Simulation summary

When the (11-20) surface of Al2AsSb (R3m) (8.5 Å film) is calculated with PBEsol+D3(BJ), the EA is 4.22 eV.
When Ga2Al3P3As2 (100) (Imm2) (5.9 Å thick film) is calculated with PW91, the EA is 5.02 eV.
When wurtzite ZnO (10-10) (P63mc) (8.4 Å thick film) is calculated with PBEsol, the EA is 4.87 eV. In the lab, it shows an electron affinity of 4.6 eV ((10-10) face).
We ran PBE0@PBE on In3AlGaAs5 (010) (Cm) (8.4 Å thick film) and found that its EA is 3.46 eV.
We ran HSE06 on the (100) surface of theta-Al2O3 (C2/m) (5.8 Å film) and found that its EA is 2.39 eV. Experiment gives Al2O3 (phase not stated) an electron affinity of 1.92 eV.
When RuAsN (100) (Pmn21) (5.7 Å thick film) is calculated with PBEsol, the EA is 4.72 eV.
When a sheet of WS2 (P63/mmc) (4 layers) is calculated with PBE0@PBE, the EA is 3.46 eV. In experiments on WS2 (R3m), the electron affinity is 3.62 eV (film, 1 layer, inverse photoemission with UPS).
We ran r2SCAN on CaCuP (11-20) (P63/mmc) (4.0 Å thick film) and found that its EA is 2.74 eV.
When ZnCl2 (100) (Pna21) (12.8 Å thick film) is calculated with PBE0@PBE, the EA is 3.08 eV.
We ran LDA on the (11-20) surface of Zn2AsBr (R3m) (6.1 Å film) and found that its EA is 4.20 eV.
When CsI3 (001) (Pnma) (10.1 Å thick film) is calculated with r2SCAN, the EA is 4.00 eV.
We ran r2SCAN on AlN (001) (Fm-3m) (12.2 Å thick film) and found that its EA is 1.08 eV. In the lab, AlN (P63mc) shows an electron affinity of 1.9 eV.
When alpha-quartz GeO2 (0001) (P3121) (11.6 Å thick film) is calculated with r2SCAN+rVV10, the EA is 4.90 eV.
We ran PBE+D3(BJ) on SnGeO4 (001) (P21/c) (9.8 Å thick film) and found that its EA is 6.62 eV.
When cristobalite-like GeSe2 (110) (I-42d) (8.1 Å thick film) is calculated with PBE, the EA is 4.40 eV.
When a 2D slab of Bi5SbTe9 (Cm) (layer count 2) is calculated with PBE+D3(BJ), the EA is 4.38 eV.
We ran PBE on cubic BaCl2 (110) (Fm-3m) (12.9 Å thick film) and found that its EA is 1.39 eV.
We ran PBE+D3(BJ) on a 2D slab of SiS2 (P21/c) (layer count 1) and found that its EA is 3.20 eV.
When 2H-Si (0001) (15.9 Å film with H-terminated surfaces) is calculated with SCAN, the EA is 3.81 eV.
When a 2D slab of ZnPbO2 is calculated with PBE (remark: doubtful), the EA is 2.22 eV.
We ran HSE06@PBE on a (100) thin film of SrZnPF (thickness ≈ 8 Å) and found that its EA is 2.38 eV.
When the (11-20) surface of ilmenite-type MgSnO3 (R-3) (10.7 Å film) is calculated with LDA, the EA is 5.90 eV.
When HfZrO4 (100) (Cmmm) (10.3 Å thick film) is calculated with PBE, the EA is 4.36 eV.
When Sr2TiSnO6 (100) (I4/m) (11.3 Å thick film) is calculated with PBE, the EA is 3.55 eV.
We ran PBEsol on chalcopyrite InGaP2 (110) (I-42d) (4.0 Å thick film) and found that its EA is 3.76 eV.
We ran RPBE+D3 on LiGaO2 (110) (P4/mmm) (4.2 Å thick film) and found that its EA is 4.40 eV.
When AlInGaPSb2 (110) (C2221) (5.7 Å thick film) is calculated with PBEsol, the EA is 3.76 eV.
We ran HSE06 on a (110) thin film of AlAs (approx. thickness 14 Å, P instead of the outermost As) and found that its EA is 4.31 eV.
When a 2D slab of 4H-SnS2 (layer count 3) is calculated with HSE06@PBE, the EA is 5.11 eV. Experiment gives SnS2 (P-3m1) an electron affinity of 4.16 eV (single crystal, 300 K, slight surface contamination, possible band bending, XPS and IPES).
When a 2D slab of Hf2ZrSe6 is calculated with HSE03, the EA is 4.93 eV.
When a sheet of rhombohedral Bi2Se3 (R-3m) (2 layers) is calculated with r2SCAN+rVV10, the EA is 5.05 eV.
When the (11-20) surface of Zn2SeTe (P3m1) (4.1 Å film) is calculated with PBE+D3, the EA is 3.01 eV.